First-principles data

At the DFT-r2SCAN level, Ni₂PtFe₂Mn(110) (P4mm) (slab thickness = 3.7 Å) (remark: not the ground state) shows a magnetization M of 2.02 μ_B/atom.

According to MS2, Al₂FeVMn₂Ti₂ (P-4m2) has a magnetization M of 0.86 μ_B/atom.

At the DFT-PBEsol level, NiNaO₆I(11-20) (P312) (slab thickness = 7.4 Å) shows a magnetization M of 0.15 μ_B/atom.

According to DFT-HSE06, Pd₈Cr (I4/mmm) (remark: not the ground state) has a magnetization M of 0.20 μ_B/atom.

According to DFT-PBEsol, AlCu₅Co (R3m) has a magnetization M of 0.22 μ_B/atom.

According to DFT-PBEsol, samarium oxyfluoride(010) (Pnma) (slab thickness = 5.6 Å) has a magnetization M of 1.67 μ_B/atom.

According to DFT-HSE06, Ni₃Pd(010) (C2/m) (slab thickness = 7.7 Å) (remark: doubtful: the cells may be in different spin or electronic states, so their differences needn't come from the stated change) has a magnetization M of 0.77 μ_B/atom.

At the r2SCAN+rVV10 level, a freestanding sheet of vanadium diselenide (R3m) (N = 3 layers) shows a magnetization M of 0.33 μ_B/atom.

According to DFT (LDA), CsUAuSe3 (Cmcm) has a magnetization M of 0.33 μ_B/atom.

According to optPBE-vdW, NiK₂Cl₅ (I4mm) has a magnetization M of 0.12 μ_B/atom.

At the DFT-HSE06 level, the (11-20) surface of MnSb2O6 (P-31m) (7.8 Å film) shows a magnetization M of 0.56 μ_B/atom.

At the DFT-r2SCAN level, AlCu₃Ti₂(100) (Cmmm) (slab thickness = 6.2 Å) shows a magnetization M of 0.40 μ_B/atom.

At the DFT (LDA) level, FeMnSc₂CGe₂(010) (Cm) (slab thickness = 9.2 Å) shows a magnetization M of 0.24 μ_B/atom.

At the DFT-HSE06 level, Ni₅Fe(110) (P4/mmm) (slab thickness = 3.5 Å) shows a magnetization M of 1.31 μ_B/atom.

According to DFT-HSE06, Ga₃Fe₇ (C2/m) has a magnetization M of 1.91 μ_B/atom.

At the DFT-r2SCAN level, Cr₂La₃N₆(101) (I4/mmm) (slab thickness = 7.5 Å) (remark: doubtful) shows a magnetization M of 0.27 μ_B/atom.

At the SOGGA level, InPtNd (P-62m) shows a magnetization M of 1.16 μ_B/atom.

At the HISS level, MnScCsBr₆(11-20) (P312) (slab thickness = 10.2 Å) shows a magnetization M of 0.56 μ_B/atom.

At the DFT-PBEsol level, AgErTe₂(100) (P-42₁m) (slab thickness = 3.5 Å) shows a magnetization M of 0.63 μ_B/atom.

At the DFT-r2SCAN level, CoCr₂YC (P4/mmm) (remark: doubtful: the cell isn't fully relaxed) shows a magnetization M of 1.25 μ_B/atom.

According to DFT-HSE06, Co₂Rh₇(10-10) (P-31m) (slab thickness = 7.9 Å) (remark: not the ground state) has a magnetization M of 1.01 μ_B/atom.

At the DFT-HSE06 level, hexagonal iron germanide(10-11) (P6/mmm) (slab thickness = 4.8 Å) shows a magnetization M of 1.12 μ_B/atom.

At the WC level, Co₂FeScC (P4/mmm) shows a magnetization M of 0.19 μ_B/atom.

At the HSE12s level, Al₅CoIr₄(110) (P4/mmm) (slab thickness = 4.2 Å) shows a magnetization M of 0.14 μ_B/atom.

At the r2SCAN+rVV10 level, Ni₃Pd₂(10-11) (R-3m) (slab thickness = 9.0 Å) shows a magnetization M of 0.62 μ_B/atom.

At the BEEF-vdW level, Fe2Rh3Au3Al4 (I4/mmm) shows a magnetization M of 0.53 μ_B/atom.

At the HISS level, VLiSi₂O₆ pyroxene shows a magnetization M of 0.20 μ_B/atom.

At the DFT-PBEsol level, Co₄RuSi₅(101) (P4/mmm) (slab thickness = 11.1 Å) shows a magnetization M of 0.09 μ_B/atom.

At the DFT-PBEsol level, Pd₂Co₃Fe₅(101) (P4/mmm) (slab thickness = 8.1 Å) shows a magnetization M of 2.03 μ_B/atom.

At the DFT-PBEsol level, D03 Fe₃Ge shows a magnetization M of 1.28 μ_B/atom. In the lab, it shows a saturation moment per atom of 1.323 μB (saturation magnetisation).

At the vdW-DF-cx level, Cu₅Co₂(101) (I4/mmm) (slab thickness = 10.0 Å) shows a magnetization M of 0.46 μ_B/atom.

At the HSE12s level, Ni₈CoMn₂Fe (P-31m) (remark: doubtful: the cell isn't fully relaxed) shows a magnetization M of 1.84 μ_B/atom.